First-principles data

CoPt3 (Pm-3m)
functional: DFT-r2SCAN
net moment: 0.76 μB/atom
experimental value: saturation moment per atom = 0.7 μB